First-principles data

Cs₂LiIrC₆N₆ (Fm-3m), point defect K(Cs), 1 of 4 replaced
functional: LDA
remark: doubtful: it includes the strain energy of another functional's geometry
energy of substitution: 0.81 eV

AlBNP (P3m1), (11-20) surface, 9.5 Å film
functional: MS2
remark: doubtful: it includes the strain energy of another functional's geometry
surface formation energy: 1.40 J/m2

Cu3N (Pm-3m)
functional: r²SCAN+rVV10
computed largest energy gap near the Fermi level: 0.236 eV
computed HOMO-LUMO energy gap ΔEHL: 0.236 eV
experimental value: optical gap = 1.92 eV (anti-ReO3, UV-vis absorption)

GeSi₂(100) (C2/m), film thickness: 11.7 Å, termination: H
functional: PBEsol
valence band maximum below the vacuum level: 4.53 eV

Mg₆SiGe₂(001) (Immm), thickness t = 6.7 Å
functional: PBE
vacuum work function: 3.87 eV

NiAs-type NiBi(10-10), thickness t = 14.5 Å
functional: LDA
electronic density of states near the Fermi level (within about 0.2 eV): 0.726 states/eV per atom

rutile ZnF2 (P42/mnm), (110) surface, 6.7 Å film
functional: PBEsol
valence band maximum below the vacuum level: 8.38 eV

PtPd₂Ni₃Si₃(010) (Amm2), thickness t = 15.9 Å
functional: PBEsol
vacuum work function: 4.68 eV

InGaS2 (R3m), sheet, 4 layers
functional: HSE06@PBE
computed band-gap energy: 1.52 eV

HgZnSe2 (P3m1)
functional: PET-MAD-S 1.6 (machine-learned potential)
formation energy from the elements: -0.53 eV/atom

SrFe₂O₃(100) (Cmmm), thickness t = 7.7 Å
functional: PBEsol
total magnetic moment per atom: 1.00 μB/atom

MoRu(110) (Pm-3m), thickness t = 11.0 Å
functional: r²SCAN+D3(BJ)-ATM
remark: doubtful: the cells may differ in a second way, such as a distortion that only some of them made, so their differences needn't come from the stated change
electronic density of states near the Fermi level (within about 0.2 eV): 0.936 states/eV per atom

L10 PtPd (P4/mmm), point defect Pb(Pt), 12.5% Pb doping, -0.5% biaxial strain in the (001) plane
functional: PBEsol
remark: doubtful
electronic density of states near the Fermi level (within about 0.4 eV): 1.264 states/eV per atom

BaCaZr2O6 (Fm-3m)
functional: PBE
relative permittivity εr (electronic contribution, averaged over directions): 4.759
zero-frequency electronic refractive index (directional average): 2.182
double refraction (ne − no): 0.000

Ti₃CN₂(10-10) (P-3m1), thickness t = 10.4 Å
functional: PET-OMAD-S (machine-learned potential)
surface formation energy: 3.51 J/m2

BiSbTe₃ (R3m), two-dimensional (2D) nanosheet, 1 monolayer
functional: PBE+D3
computed minimum direct band gap: 1.085 eV

PbMgSSe (R3m), (11-20) surface, 8.0 Å film
functional: optB88-vdW
E_vac − E_CBM: 3.52 eV

Zn2SeS (P3m1), (11-20) surface, 7.8 Å film
functional: PBEsol
valence band maximum below the vacuum level: 5.98 eV

Pt₃Se₄Te₂ (C2/m)
functional: r²SCAN+rVV10
electronic density of states near the Fermi level (within about 0.2 eV): 0.221 states/eV per atom

Ga₄TeSSe₂ (P3m1)
functional: PBE+D3(BJ)
conduction-band effective mass: 0.12 m0

InGaNSb(11-20) (R3m), thickness t = 5.8 Å
functional: PBE
remark: doubtful
vacuum work function: 4.48 eV

fcc Pd, point defect Oᵢ⁰, 27-atom supercell, elemental reference states
functional: MACE-MPA-0 (machine-learned potential)
ΔEf: 1.45 eV

LuScTa₂O₈ (P2), point defect Nb(Ta) (site 1 of 2), 1 of 4 replaced
functional: PBEsol
a-axis length: 4.891 Å
unit-cell parameter b: 5.675 Å
lattice parameter c: 5.138 Å
doped-site bond distance d_avg, averaged over the 6 nearest neighbours: 2.007 Å
change in average atomic volume: -0.153 %

rhombohedral SbI₃ (R-3)
functional: PBE+D3(BJ)
a-axis length: 7.387 Å
lattice parameter c: 20.47 Å
ρ: 5.175 g/cm^3
mean NN distance: 3.017 Å
average distance between Sb and its 6 nearest neighbours: 3.033 Å
experimental value: a = 7.47 Å (hR8), density = 4.92 g/cm³ (rhombohedral, 298 K)

InSn (C2/m)
functional: optB88-vdW
electronic density of states near the Fermi level (within about 0.2 eV): 0.451 states/eV per atom
⟨vF⟩: 13.20 10⁵ m/s

Li2O (Fm-3m), (111) surface, 16.0 Å film
functional: HSE06@PBE
computed band-gap energy: 4.32 eV
experimental value: bulk Li2O (Fm-3m): band gap = 8.0 eV

CoGa₂O₄ (I4₁/amd)
functional: PBE+U
maximum spin magnetic moment on a single atom: 2.618 μB

CdSnSeTe(11-20) (R3m), thickness t = 4.3 Å
functional: PBEsol
mean NN distance: 2.660 Å
film thickness (nucleus to nucleus): 2.755 Å
min. internuclear distance: 2.592 Å

WMoN₂(10-10) (P-3m1), thickness t = 9.8 Å
functional: PBEsol
electronic density of states near the Fermi level (within about 0.2 eV): 0.458 states/eV per atom

Pb₂ZrTiO₆ (Pm), point defect V(O)⁰ (next to 1 Zr), 30-atom supercell
functional: HSE06
computed largest energy gap near the Fermi level: 2.103 eV
computed HOMO-LUMO energy gap ΔEHL: 1.190 eV

Pb₄Al₂TaNbO₁₂ (I4/mmm)
functional: SevenNet-l3i5 (machine-learned potential)
formation energy from the elements: -2.14 eV/atom

LiFeAs(100) (P4/nmm), thickness t = 7.5 Å
functional: PBEsol
remark: doubtful
vacuum work function: 4.21 eV